DFT results

With PET-MAD-S 1.6 (machine-learned potential), we obtain for PtRhB2 in I-4m2, tetragonal (remark: without LO-TO splitting) a highest optical phonon frequency at Γ of 831 cm^-1. With PBEsol+D3(BJ), we obtain for cubic Cu3N (ε_biax = +2.25% in the (001) plane) (remark: without LO-TO splitting) a highest optical phonon frequency at Γ of 774 cm^-1. Experimentally, Cu3N (cubic anti-ReO3, Pm-3m) has a highest zone-centre phonon of 629.1 cm⁻¹ (film, FTIR reflectivity and transmissivity). Calculations on ZrTiTe4 in P2/m, monoclinic (+1.8% shear deformation between [010] and [100]) with HSE06+D3(BJ) (remark: without LO-TO splitting) yield a highest optical phonon frequency at Γ of 285 cm^-1. With SevenNet-0+D3(BJ) (machine-learned potential), we obtain for In2NP in P3m1, trigonal (ε_biax = -1.5% in the (0001) plane) (remark: without LO-TO splitting) a highest optical phonon frequency at Γ of 478 cm^-1. Calculations on MoFe3Si2 in P4/mmm, tetragonal (uniaxially strained by +0.8% along [001]) with HISS (remark: without LO-TO splitting) yield a highest optical phonon frequency at Γ of 494 cm^-1. With r2SCAN meta-GGA, we obtain for KLiO2 in P63/mmc, hexagonal (remark: without LO-TO splitting) a highest optical phonon frequency at Γ of 889 cm^-1. Calculations on Ti2Cr in Cmcm (at 4 GPa) with HSE06 hybrid DFT (remark: without LO-TO splitting) yield a highest optical phonon frequency at Γ of 330 cm^-1. With HSE06 hybrid DFT, we obtain for Ti3MoIr2 in Cmmm, orthorhombic (ε_biax = +0.5% in the (001) plane) (remark: without LO-TO splitting) a highest optical phonon frequency at Γ of 306 cm^-1. Calculations on Sc3Al2AgSe8 in R3m, rhombohedral with MACE-MPA-0 (machine-learned potential) (remark: without LO-TO splitting) yield a highest optical phonon frequency at Γ of 302 cm^-1. Calculations on Sn4HfS4Se6 in P3m1 (on the lattice of Sn4GeS4Se6) with PET-OMAD-S+D3(BJ) (machine-learned potential) (remark: doubtful: it relaxed to a cell whose proportions differ from the given one's by over 8%; without LO-TO splitting) yield a highest optical phonon frequency at Γ of 328 cm^-1. With GGA-PBEsol, we obtain for CaIr2SiGe in I4mm, tetragonal (ε_biax = +1% in the (100) plane) (remark: without LO-TO splitting) a highest optical phonon frequency at Γ of 401 cm^-1. With vdW-DF3-opt2, we obtain for TaV2C2 in Immm, orthorhombic (remark: without LO-TO splitting) a highest optical phonon frequency at Γ of 715 cm^-1.